Simulation summary

PBEsol+D3(BJ) gives carbon ditelluride (CTe2) (P42/mnm, tetragonal) (at 1.5 gigapascals) a V/N of 26 Å³/atom. DFT-r2SCAN gives ilmenite-type MgGeO3 (R-3) (-0.5% uniaxial strain along [0001]) a V/N of 10 Å³/atom. Experiment gives unstrained MgGeO3 (R-3) a volume of 9.67 Å³/atom (diffraction). r2SCAN+D3(BJ) gives TiP2O6F2 (P-3) (at 1.5 GPa) a V/N of 12 Å³/atom. SevenNet-0 (machine-learned potential) predicts that 5H-BaVO3 has a V/N of 14 Å³/atom. r2SCAN+D3(BJ) predicts that PtNO2F6 (Cmmm, orthorhombic) (at 4 gigapascals) has a V/N of 11 Å³/atom. r2SCAN+rVV10 gives BaMoSe3 (Pm-3m, cubic) a V/N of 25 Å³/atom. optPBE-vdW gives δ′-NbN (P63/mmc) (+1.5% uniaxial strain along [11-20]) a V/N of 11 Å³/atom. Experiment gives unstrained NbN (P63/mmc) a volume of 10.55 Å³/atom (diffraction). DFT-r2SCAN gives Ca2Cd3Cu2 (C2/m) (+1.6% biaxial strain in the (001) plane) a V/N of 22 Å³/atom. SevenNet-l3i5 (machine-learned potential) gives HgPb3Se2Te2 (Cmmm, orthorhombic) (biaxially strained by +2.4% in the (010) plane) a V/N of 33 Å³/atom. PET-MAD-S 1.6+D3(BJ) (machine-learned potential) gives nitrogen(IV) oxide (NO2) (P-1, triclinic) (at 4.5 gigapascals) a V/N of 11 Å³/atom. In experiments on NO2 (P21/c) at ambient pressure, the volume is 13.54 Å³/atom (228 K, diffraction). SOGGA gives SrTl2Se2O8 (R-3m) a V/N of 16 Å³/atom. DFT-r2SCAN predicts that Mo2Si (P-31m) (+1.5% biaxial strain in the (0001) plane) has a V/N of 18 Å³/atom. DFT-PBEsol gives Ga4Al3NAs6 (R3m, rhombohedral) a V/N of 21 Å³/atom. PET-MAD-S 1.6 (machine-learned potential) predicts that tetragonal Nb5Ge3 (biaxially strained by +1% in the (100) plane) has a V/N of 17 Å³/atom. DFT-HSE06 gives Nb4MnCrB4 (P4/m, tetragonal) a V/N of 11 Å³/atom. PET-OMat-S (machine-learned potential) gives Pb3Zn5S8 (P3m1, trigonal) a V/N of 25 Å³/atom. DFT-PBEsol predicts that CaBi2SnO6 (P-6m2, hexagonal) has a V/N of 16 Å³/atom. DFT-PBEsol gives CuCrTe2 (R-3m, rhombohedral) (at 6 gigapascals) a V/N of 22 Å³/atom. SevenNet-l3i5 (machine-learned potential) gives CrRh4RuAl2 (P4/mmm, tetragonal) a V/N of 14 Å³/atom. DFT-r2SCAN predicts that Sn5SiGe6 (P3m1) (-2% biaxial strain in the (0001) plane) has a V/N of 27 Å³/atom. PET-OMat-S (machine-learned potential) gives SrCaP4 (C2, monoclinic) (remark: doubtful: it relaxed to a cell whose proportions differ from the given one's by over 8%) a V/N of 22 Å³/atom. DFT-PBEsol predicts that Fe3In4 (C2/m, monoclinic) (at 12 gigapascals) has a V/N of 16 Å³/atom. PET-OMat-S (machine-learned potential) gives Nb11Cr (Cmmm, orthorhombic) a V/N of 18 Å³/atom. HSE06+D3 predicts that H2GaCl5 (P1, triclinic) has a V/N of 26 Å³/atom. HSE06+D3 predicts that LaFCl2 (P63/mmc, hexagonal) (biaxially strained by -0.8% in the (0001) plane) has a V/N of 24 Å³/atom. DFT-r2SCAN predicts that rock-salt InN (Fm-3m) has a V/N of 13 Å³/atom. When InN (P63mc) is measured, the volume is 15.39 Å³/atom (diffraction). DFT-PBEsol predicts that Ta2AlWN2 (P21/m, monoclinic) has a V/N of 12 Å³/atom. DFT-r2SCAN gives InGe2Te3 (Immm) (+1.5% biaxial strain in the (001) plane) a V/N of 28 Å³/atom. DFT-r2SCAN gives Al2SbAs (R-3m) a V/N of 27 Å³/atom. DFT-r2SCAN gives CdAuSn (F-43m, cubic) a V/N of 24 Å³/atom. DFT-r2SCAN gives Co4AgSn5 (P4/mmm, tetragonal) (remark: doubtful) a V/N of 17 Å³/atom. DFT-PBEsol predicts that RbCuCaS2 (Cmme, orthorhombic) has a V/N of 28 Å³/atom.